Calculated properties

Calculations on mobile holes (h⁺) in trigonal ZnSnTeO$_6$ (P321, No. 150) with r²SCAN + spin-orbit coupling (remark: The holes are so heavy that they may hop rather than move in bands, which the calculation assumes) yield a peak relaxation-time-normalized power factor at room temperature of 14 ×10¹⁰ W/(m K² s), a peak relaxation-time-normalized power factor at 600 K of 16 ×10¹⁰ W/(m K² s) and a peak relaxation-time-normalized power factor at 900 K of 15 ×10¹⁰ W/(m K² s).

Calculations on monoclinic Ca$_2$MnVO$_7$ (Cm, No. 8) with r²SCAN+U and HSE06 yield a static dielectric constant κ of 9.8.

Calculations on triclinic BiCuS (P1, No. 1) with DFT-HSE06 yield an electronic part of the relative permittivity (ε$_{el}$) of 14.8, a refractive index n of 3.85, a birefringence δ of 0.889, a below-bandgap Fresnel reflectance of 0.345 and an α$_{el}$ of 14.1 Å³ per formula unit.

With DFT-r2SCAN, we obtain for tetragonal ScSn$_2$ (I4$_1$/amd, No. 141) a phonon free energy at 50 K of 23 meV per atom, a phonon free energy at 100 K of 17 meV per atom, a phonon free energy at 200 K of -7 meV per atom, a phonon free energy at 298 K of -43 meV per atom, a phonon free energy at 600 K of -197 meV per atom and a phonon free energy at 1000 K of -461 meV per atom.

With DFT-r2SCAN, we obtain for rhombohedral Zn$_2$In$_2$O$_5$ (R3m, No. 160) a maximum longitudinal piezoelectric stress coefficient of 0.15 C/m², a highest longitudinal piezoelectric charge constant d of 1.7 pC/N, a max. shear d coefficient of 3.4 pC/N, a magnitude of d$_h$ of 0.3 pC/N, a maximum longitudinal piezoelectric voltage coefficient of 17.3 mV m/N and a maximum piezoelectric coupling k² for the thickness mode of 0.1 %.

Calculations on YMoO3 (Pnma) with r²SCAN+U yield an Y RMS displacement per axis at 298 K of 0.076 angstrom, a Mo RMS displacement per axis at 298 K of 0.058 angstrom and an O RMS displacement per axis at 298 K of 0.094 angstrom.

Calculations on spinel MgSc$_2$Te$_4$ (at 600 K) with r²SCAN+rVV10 yield a phonon frequency at 50% of cumulative κ$_{lat}$ (grain size 100 nm) of 36 cm⁻¹ and a phonon frequency at 90% of cumulative κ$_{lat}$ (grain size 100 nm) of 94 cm⁻¹.

With DFT-r2SCAN, we obtain for ilmenite-type NaMgCl$_3$ (at 300 K) a phonon frequency at 50% of cumulative κ$_{lat}$ (grain size 100 nm) of 57 cm⁻¹ and a phonon frequency at 90% of cumulative κ$_{lat}$ (grain size 100 nm) of 158 cm⁻¹.

Calculations on rhombohedral Sr$_3$Bi$_2$Te$_2$S$_4$ (R$\bar{3}$m, No. 166) with r²SCAN+rVV10 yield a Sr RMS displacement per axis at 298 K of 0.094 angstrom, a Bi RMS displacement per axis at 298 K of 0.119 angstrom, a Te RMS displacement per axis at 298 K of 0.109 angstrom and a S RMS displacement per axis at 298 K of 0.100 angstrom.

With r²SCAN and HSE06, we obtain for monoclinic CaLa$_2$RuO$_6$ (P2$_1$/c, No. 14) an electronic part of the relative permittivity (ε$_{el}$) of 4.71, an ionic permittivity of 16.6, a refractive index n of 2.17, a birefringence δ of 0.047, a below-bandgap Fresnel reflectance of 0.136 and an α$_{el}$ of 18.1 Å³ per formula unit.

With DFT-r2SCAN, we obtain for triclinic Y$_2$GeO$_4$(CO$_3$) (P$\bar{1}$, No. 2) an electron–LO-phonon coupling constant α$_e$ of 2.58, an electron polaron binding energy of 165 meV, an electron-polaron mass m$_{pol}$ of 1.1 m_0, a hole Fröhlich parameter α$_h$ of 9.03 and a mean polar LO phonon energy of 62 meV.

Calculations on cubic AuGaCr$_4$S$_8$ (F$\bar{4}$3m, No. 216) (at 600 K) with DFT-r2SCAN yield a lattice heat conductivity of 2.1 W/mK, an isotopically pure κ$_{ph}$ of 2.1 W/mK, a lattice thermal conductivity κ$_L$ for 100 nm grains of 1.6 W/mK, a lattice component of thermal diffusivity of 0.96 mm²/s, an isochoric volumetric heat capacity of 2.20 MJ/(m³ K) and a specific-heat-weighted anharmonic phonon linewidth in percent of frequency of 2.8.

Calculations on monoclinic AgAuTe (C2/m, No. 12) with HSE06 + spin-orbit coupling yield a Seebeck coefficient at zero doping and T = 300 K of 5 μV K⁻¹, a Seebeck coefficient at zero doping and T = 600 K of 11 μV K⁻¹ and a Seebeck coefficient at zero doping and T = 900 K of 16 μV K⁻¹.

Calculations on negative charge carriers (e⁻) in orthorhombic BaLaAuTeSe$_2$ (Cmcm, No. 63) with r²SCAN + spin-orbit coupling yield a peak relaxation-time-normalized power factor at room temperature of 6.8 ×10¹⁰ W/(m K² s), a peak relaxation-time-normalized power factor at 600 K of 17 ×10¹⁰ W/(m K² s) and a peak relaxation-time-normalized power factor at 900 K of 26 ×10¹⁰ W/(m K² s).

With DFT-r2SCAN, we obtain for tetragonal AgCuHgSiSe$_4$ (I$\bar{4}$, No. 82) an Ag RMS displacement per axis at 298 K of 0.179 angstrom, a Cu RMS displacement per axis at 298 K of 0.151 angstrom, a Hg RMS displacement per axis at 298 K of 0.172 angstrom, a Si RMS displacement per axis at 298 K of 0.100 angstrom and a Se RMS displacement per axis at 298 K of 0.120 angstrom.

With DFT-r2SCAN, we obtain for SrCa(CO3)2 (Pmc21) an average volume per atom of 12.3 Å³ per atom. As measured, SrCa(CO3)2 (Pmc21) has a volume of 12.24 Å³/atom (diffraction).